Benchmark for C4H6AgF6N2Sb (P21/c)

Volume
- experiment: 12.90 Å³/atom (100 K, diffraction)
- calculated, r2SCAN+rVV10: 12.01 Å³/atom